According to HSE06 hybrid DFT, O4 Si1 Ti1 (P2/c) has a computed direct gap Eg,dir of 4.298 eV.

According to PET-MAD-S 1.6 (machine-learned potential), Al1 As2 Ga2 P1 (I-4m2) has a compression modulus of 69 GPa.

At the rVV10 level, S5 Se5 Sn2 Ti3 (P3m1) (at 6 gigapascals) shows a lowest optical-branch frequency at the BZ center (negative for an imaginary mode) of 23.02 cm⁻¹.

According to HSE06 hybrid DFT, mercury boride (Hg2B) (P-3m1) (remark: without LO-TO splitting) has an ω_max(Γ) of 592 cm⁻¹.

At the r2SCAN+rVV10 level, rubidium chromium hydride (Rb2CrH5) (P4/mmm) (remark: not the ground state) shows a computed electronic band gap of 1.91 eV.

According to PET-OMAD-S (machine-learned potential), Ag8CuNi (Cmmm) (-1.5% biaxial strain in the (001) plane) has a lowest optical-branch frequency at the BZ center (negative for an imaginary mode) of 72.05 cm⁻¹.

According to WC, niobium palladium silicide (Nb2PdSi2) (Immm) (uniaxial strain ∥ [100]: +1.5%) has a computed electronic band gap of 0.00 eV.

According to r2SCAN meta-GGA, cesium mercury antimonide (CsHgSb) (R3m) has a formation energy per atom of -0.42 eV per atom.

At the vdW-DF-C09 level, intermetallic BaAgGa3 (I4mm) (remark: doubtful: it includes the strain energy of another functional's geometry) shows a formation energy per atom of -0.45 eV per atom.

At the WC level, strontium tin fluoride (SrSnF6) (P312) shows a computed direct gap Eg,dir of 5.193 eV.

At the HSEsol level, TiCuIn (P63/mmc) shows a lowest optical-branch frequency at the BZ center (negative for an imaginary mode) of 77.14 cm⁻¹.

At the HSE06 hybrid DFT level, lanthanum copper oxide (LaCuO2) (P6_3/mmc) ((0001) plane strained biaxially by +0.5%) shows a computed direct gap Eg,dir of 3.950 eV.

At the PET-OMAD-S (machine-learned potential) level, intermetallic Sc7In (Fm-3m) shows a GH of 17.97 GPa, a VRH Young's modulus of 48.34 GPa, an elastic tensor component C11 of 57.54 GPa, an elastic tensor component C12 of 49.15 GPa, an elastic tensor component C44 of 41.92 GPa and a Hill-averaged Poisson ratio of 0.345.

At the MS1 level, B1 C2 Mg2 (I4/mmm) shows a mean density of states in a window of roughly ±0.4 eV centred on EF of 0.186 states/eV per atom.

According to HSE06 hybrid DFT, rubidium copper vanadium sulfide (RbCu2VS4) (Ama2) (sheared by +6.75% between the [100] and [010] axes) (remark: without LO-TO splitting) has an ω_max(Γ) of 496 cm⁻¹.

At the r2SCAN meta-GGA level, ruthenium antimonide (Ru3Sb) (P6_3/mmc) shows a formation energy per atom of 0.24 eV per atom.

According to HSE06 hybrid DFT, Cu4Hg2SiGeS8 (Pm) (-1% uniaxial strain along [100]) has a computed electronic band gap of 1.48 eV.

At the r2SCAN meta-GGA level, PdIn (Pm-3m) (-0.8% uniaxial strain along [110]) shows a mean density of states in a window of roughly ±0.2 eV centred on EF of 0.309 states/eV per atom, a mean carrier speed at the Fermi energy of 11.19 10⁵ m/s, an energy relative to the unstrained structure of 0.203 meV per atom and a uniaxial stress σ (positive in tension) of -0.738 GPa.

At the GGA-PBEsol level, Heusler NbCo2Al (Fm-3m) (-0.8% biaxial strain in the (001) plane) shows a magnetic moment of 0.50 Bohr magnetons per atom. In experiments on unstrained NbCo2Al (Fm-3m), the saturation moment per atom is 0.3375 μB.

According to SevenNet-l3i5 (machine-learned potential), intermetallic RhAl4 (R-3m) has an average volume per atom of 15.9 Å³ per atom.

According to HSE06 hybrid DFT, Cu3Y3SeS5 (P31m) has a computed electronic band gap of 1.63 eV.

According to PET-OMat-S (machine-learned potential), Be2 Cd1 Se2 Te4 Zn3 (C2) has an average volume per atom of 26.1 Å³ per atom.

According to GGA-PBEsol, Zr2SSeTe2 (Imm2) has a density of 5.435 g/cm^3, a mean nearest-neighbor separation of 2.657 angstrom, a unit-cell parameter a of 3.652 angstrom, a b of 12.11 angstrom, a cell length c of 7.584 angstrom and a ⟨d⟩ from the Zr site to its 4 NNs of 2.656 angstrom.

At the vdW-DF-cx level, Br1 O1 Sb1 (P4/nmm) shows a computed electronic band gap of 1.35 eV.